Computed values

Task: estimate the DFT-PBE result for rock-salt HgTe (space group Fm-3m).
Answer: mean atomic volume 28.9 Å^3/atom
In experiments on HgTe (F-43m), the volume is 34.01 Å³/atom (diffraction).

Q: What does MACE-MPA-0 (machine-learned potential) give for Ru$_{2}$SrBaO$_{6}$ (space group Fm$\bar{3}$m, no. 225)?
A: The mean atomic volume is 13.0 Å^3/atom.

Task: estimate the GFN1-xTB (tight binding) result for SiGe (space group P3m1).
Answer: mean atomic volume 23.1 Å^3/atom

Q: What does PET-MAD-S 1.6 (machine-learned potential) give for GaCuSSe (space group Pmm2, no. 25)?
A: The mean atomic volume is 20.2 Å^3/atom.

Q: What does rev-vdW-DF2 give for MoSeTe (space group P-6m2)?
A: The mean atomic volume is 22.8 Å^3/atom.

Task: estimate the MACE-MPA-0 (machine-learned potential) result for AlInNSb (space group P$\bar{4}$m2, no. 115).
Answer: mean atomic volume 20.7 Å^3/atom

Task: estimate the DFT-PBE result for Pt$_{7}$Hf$_{4}$Ge$_{6}$ (space group Im$\bar{3}$m, no. 229).
Answer: mean atomic volume 17.1 Å^3/atom

Q: What does DFT (LDA) give for MoTiS$_{2}$Te$_{2}$ (space group P$\bar{6}$m2, no. 187) (+1% isotropic strain within the (0001) plane)?
A: The mean atomic volume is 20.9 Å^3/atom.

Task: estimate the DFT-r2SCAN result for W$_{2}$Si$_{3}$C$_{5}$ (space group I$\bar{4}$m2, no. 119) (-3% isotropic strain within the (001) plane).
Answer: mean atomic volume 11.0 Å^3/atom

Task: estimate the DFT-PBE result for MnFe2Ni3 (space group P4/mmm) (-0.5% biaxial strain in the (001) plane).
Answer: mean atomic volume 11.2 Å^3/atom

Q: What does GFN1-xTB (tight binding) give for TaSi4C3Ge2 (space group R3m)?
A: The mean atomic volume is 14.5 Å^3/atom.

Task: estimate the SevenNet-l3i5 (machine-learned potential) result for rhombohedral Bi (space group R-3m) (at 6 GPa).
Answer: mean atomic volume 32.5 Å^3/atom
In the lab, Bi (R-3m) at ambient pressure shows a volume of 35.39 Å³/atom (diffraction).

Q: What does SevenNet-l3i5 (machine-learned potential) give for Co$_{2}$MgO$_{3}$ (space group P3m1, no. 156) (P = 16 GPa) (remark: doubtful: it relaxed to a cell whose proportions differ from the given one's by over 8%)?
A: The mean atomic volume is 11.2 Å^3/atom.

Task: estimate the GFN1-xTB (tight binding) result for InGaAl2P4 (space group Pm) (+0.75% uniaxial strain along [010]).
Answer: mean atomic volume 22.8 Å^3/atom

Q: What does PET-OMat-S (machine-learned potential) give for Ti2Ta2Ru5Ni (space group P4mm)?
A: The mean atomic volume is 14.8 Å^3/atom.

Q: What does GFN1-xTB (tight binding) give for ScB$_{3}$N$_{4}$ (space group Imm2, no. 44) (P = 3 GPa) (remark: doubtful: it relaxed to a cell whose proportions differ from the given one's by over 8%)?
A: The mean atomic volume is 8.3 Å^3/atom.